Computed values

HfRhPt6 (space group P4/mmm) by r2SCAN meta-GGA -> Rh magnetic moment 0.95 μB
Y4ZnS2 (space group Cmcm) by r2SCAN meta-GGA -> orbital-resolved DOS at E_F for Y 4d (eV⁻¹ per Y atom) 1.08, orbital-resolved DOS at E_F for Zn 3d (eV⁻¹ per Zn atom) 0.020, orbital-resolved DOS at E_F for S 3p (eV⁻¹ per S atom) 0.074
Rh7Zn (space group Fm-3m) by r2SCAN meta-GGA -> Bader volume averaged over Rh sites 14.2 Å³, Bader volume averaged over Zn sites 10.0 Å³
La2Co9Al (space group Cmmm) by r2SCAN meta-GGA -> number of electrons in occupied 3p states per Al atom 2.5, occupied Al 3p band center relative to the Fermi level -3.13 eV
Mn4Pd15Au (space group P4/mmm) by r2SCAN meta-GGA -> average volume per atom 15.0 Å3/atom
Nb2RhZn (space group P4/mmm) by r2SCAN meta-GGA -> V_zz(Zn) -1.88 ×10²¹ V/m², EFG asymmetry parameter η at the Zn site 0.00, Zn NQCC (absolute value) 5.53 MHz, max. NQR freq. (Zn) 1.66 MHz
C10H12N2O10Zn2 (space group P21/c) by HSE06 hybrid DFT -> calculated lowest direct bandgap 4.47 eV, calculated E_gap with SO coupling 4.44 eV
Ag2Mg2F7 (space group Fd-3m) by r2SCAN meta-GGA -> shear modulus μ 32.0 GPa, Young's modulus 86.6 GPa, Poisson's ratio 0.35, ρ 4.88 g/cc, bulk modulus of elasticity 97.0 GPa, Ranganathan–Ostoja-Starzewski anisotropy index 0.00
Au4Sb2Te3 (space group C2/m) by r²SCAN+rVV10 -> orbital-resolved DOS at E_F for Au 5d (eV⁻¹ per Au atom) 0.15, orbital-resolved DOS at E_F for Sb 5s (eV⁻¹ per Sb atom) 0.056, orbital-resolved DOS at E_F for Sb 5p (eV⁻¹ per Sb atom) 0.51, orbital-resolved DOS at E_F for Te 5s (eV⁻¹ per Te atom) 0.023, orbital-resolved DOS at E_F for Te 5p (eV⁻¹ per Te atom) 0.57
Ca2(Se2O5)(SeO3) (space group P-1) by GW (G0W0@r²SCAN) -> calculated band gap 6.15 eV
Ba3SrCa2Te6 (space group C2/m) by r²SCAN+rVV10 -> electron effective mass 0.38 m_0
Sr7Al3N2 (space group Cmmm) by r2SCAN meta-GGA -> DOS(E_F) 0.49 per eV per atom
Sr2InReO6 (space group P21/c) by r2SCAN meta-GGA -> dE_g/dP -7.7 meV/GPa, calculated slope of E_g versus the natural logarithm of volume 1.25 eV, calculated logarithmic volume derivative of the minimum direct bandgap 0.84 eV, d(log moment)/d(log volume) 0.07, bulk modulus of elasticity 162 GPa
ordered Ba0.5Sr0.5F2 (space group I41/amd) by r2SCAN meta-GGA -> dE_g/dP 61.7 meV/GPa, calculated slope of E_g versus the natural logarithm of volume -4.13 eV, calculated logarithmic volume derivative of the minimum direct bandgap -5.18 eV, bulk modulus of elasticity 66.9 GPa
KCaAsS4 (space group P21/m) by r²SCAN with spin–orbit coupling -> VB spin splitting 0.00 meV, valence-band spin-splitting strength α_v 0.00 eV Å, spin splitting of the conduction band 0.00 meV, spin-splitting coefficient α_CB 0.00 eV Å
MnSnO(PO4) (space group P-1) by r²SCAN+U -> magnitude of m_s(Mn) with SOC 4.21 μB
Mg2Pt4Si3 (space group Cmce) by r2SCAN meta-GGA -> Bader volume averaged over Mg sites 5.8 Å³, Bader volume averaged over Pt sites 24.2 Å³, Bader volume averaged over Si sites 10.7 Å³
Heusler Co2TiSn (space group Fm-3m) by r2SCAN meta-GGA -> average volume per atom 13.9 Å3/atom; vs lab value: volume = 13.91 Å³/atom (diffraction)
Ag3InF6 (space group P21/c) by r2SCAN meta-GGA -> number of electrons in occupied 2p states per F atom 5.6, occupied F 2p band centre relative to the VBM -3.88 eV
RhPd2Bi (space group P4/mmm) by r2SCAN meta-GGA -> number of electrons in occupied 6p states per Bi atom 2.9, occupied Bi 6p band center relative to the Fermi level -4.80 eV
NiTeO3 (space group Pnma) by r²SCAN+U -> spacing between the uppermost valence band and the next one of like spin 0.13 eV
ZrAu5 (space group P-62m) by r2SCAN meta-GGA -> calculated band gap 0.00 eV
Y6C2NTe3 (space group C2/m) by r2SCAN meta-GGA -> average volume per atom 21.9 Å3/atom
SrAg(SO4)2 (space group P-1) by r2SCAN meta-GGA -> average spin moment per Ag atom including induced moments 1 μB